## tetragonal SrIF (P4/nmm)
an optimally tuned hybrid with spin-orbit coupling results
calculated energy band gap: 6.39 eV

## LaOS (Cmce)
r2SCAN+rVV10 results
shear modulus G: 44 GPa
modulus of elasticity: 115 GPa

## RbBiF4 (P4/mmm)
r2SCAN results
density ρ: 5.86 g/cm^3
E<sub>coh</sub> per atom: 3.84 eV/atom
measured: RbBiF4 (Fm-3m): density = 6.3 g/cm³

## orthorhombic V<sub>3</sub>CAs (Cmcm)
r2SCAN results
bulk modulus B: 201 GPa

## PbO (R3)
optB86b-vdW results
atomic volume: 20.0 Å³ per atom
measured: PbO (P4/nmm): volume = 19.84 Å³/atom (diffraction)

## orthorhombic Th<sub>2</sub>SnSe<sub>5</sub> (Amm2)
r2SCAN+rVV10 results
density ρ: 7.62 g/cm^3
ΔE vs. competing phases: 155 meV per atom
E<sub>coh</sub> per atom: 5.20 eV/atom
DOS(E<sub>F</sub>): 0.03 per eV per atom

## cubic ZrBeB<sub>6</sub> (Fm-3m)
PBE results
formation energy from the elements: 2.05 eV/atom

## monoclinic LiFe<sub>2</sub>F<sub>6</sub> (P2)
r2SCAN+U results
remark: the magnetic order is undecided
magnetic moment per atom: 0.44 μB per atom

## orthorhombic NaMnF<sub>3</sub> (Fddd)
r2SCAN+U results
atomic volume: 14.7 Å³ per atom
measured: NaMnF3 (Pnma): volume = 12.76 Å³/atom (diffraction)

## rhombohedral Mn<sub>3</sub>SnC (R-3m)
PBE results
density ρ: 8.12 g/cm^3
ΔE vs. competing phases: 46 meV per atom
E<sub>coh</sub> per atom: 4.56 eV/atom
DOS(E<sub>F</sub>): 0.70 per eV per atom

## trigonal Ca<sub>4</sub>CoO<sub>5</sub> (P3m1)
r2SCAN results
magnetic moment per atom: 0.00 μB per atom

## BaCu2F8 (I422)
DD-r2SCANH with spin-orbit coupling results
calculated energy band gap: 7.29 eV

## monoclinic PbCuF<sub>4</sub> (C2/c)
r2SCAN+rVV10 results
calculated minimum direct band gap: 1.97 eV

## ZnInAlTe4 (I-4)
HSE06 results
calculated minimum direct band gap: 1.76 eV
density ρ: 5.22 g/cm^3

## trigonal Mn<sub>3</sub>Ta<sub>6</sub>O<sub>11</sub> (P-3m1)
r2SCAN+U results
atomic volume: 12.2 Å³ per atom

## tetragonal Li<sub>2</sub>ZrTiO<sub>4</sub> (I-4m2)
r2SCAN results
atomic volume: 9.6 Å³ per atom

## Mn5Co3As2 (P42/mmc)
r2SCAN results
degree of spin polarisation of a current flowing in the best direction: 0.0 %
maximum altermagnetic splitting ΔE<sub>max</sub>: 0.00 eV
average altermagnetic spin splitting: 0.000 eV
energy by which the lowest altermagnetic ordering is favored over its best non-AM competitor: -36.8 meV per magnetic atom

## orthorhombic Rb<sub>2</sub>TcOF<sub>4</sub> (Cmcm)
r2SCAN results
formation energy from the elements: -2.66 eV/atom

## trigonal CaMgFeF<sub>6</sub> (P312)
r2SCAN results
remark: the magnetic order is undecided
maximum local moment m<sub>max</sub>: 3.43 Bohr magnetons
magnetisation μ<sub>0M</sub>: 0.40 T
energetic preference for ferromagnetism over the lowest-lying alternative ordering: 0.0 meV per magnetic atom

## CsCl-type TlBr
an optimally tuned hybrid (PBE-based) results
optimally tuned short-range exact-exchange fraction: 35.3 %
quadratic spread of the Wannier function used to tune the functional: 2.16 Å²

## orthorhombic CaMg<sub>9</sub>O<sub>10</sub> (Pmmm)
HSE06 results
calculated energy band gap: 6.14 eV

## orthorhombic V<sub>5</sub>SnC<sub>3</sub> (Pmn2<sub>1</sub>)
PBE results
calculated energy band gap: 0.00 eV

## V(SO4)(OH) (C2/c)
PBE results
formation energy from the elements: -1.55 eV/atom

## triclinic Li<sub>3</sub>V<sub>2</sub>O<sub>5</sub> (P1)
r2SCAN+U results
atomic volume: 8.6 Å³ per atom

## cubic Ti<sub>6</sub>IrSb (Pm-3)
PBE results
density ρ: 7.47 g/cm^3
ΔE vs. competing phases: 6 meV per atom
E<sub>coh</sub> per atom: 5.69 eV/atom
DOS(E<sub>F</sub>): 1.25 per eV per atom

## orthorhombic RuAsP (Pmn2<sub>1</sub>)
HSE06 results
calculated minimum direct band gap: 1.68 eV

## trigonal Fe(OH)<sub>2</sub> (P-3m1)
r2SCAN+rVV10 results
calculated minimum direct band gap: 1.22 eV

## orthorhombic Ta<sub>7</sub>Te<sub>4</sub> (Amm2)
r2SCAN+rVV10 results
density ρ: 11.12 g/cm^3
ΔE vs. competing phases: 203 meV per atom
E<sub>coh</sub> per atom: 6.29 eV/atom
DOS(E<sub>F</sub>): 0.56 per eV per atom

## orthorhombic BeSiO<sub>3</sub> (Aem2)
r2SCAN results
density ρ: 2.70 g/cm^3
ΔE vs. competing phases: 26 meV per atom
E<sub>coh</sub> per atom: 6.39 eV/atom

## Al3 Ni2 Tm1 (P6/mmm)
PBE results
remark: 4f moments left out
magnetic moment per atom: 0.00 μB per atom

## cubic Fe<sub>3</sub>Si (Pm-3m)
PBE results
atomic volume: 11.4 Å³ per atom
measured: Fe3Si (Fm-3m): volume = 11.34 Å³/atom (diffraction)

## tetragonal K<sub>2</sub>NaInBi<sub>2</sub> (P-4m2)
r2SCAN+rVV10 results
bulk modulus B: 21 GPa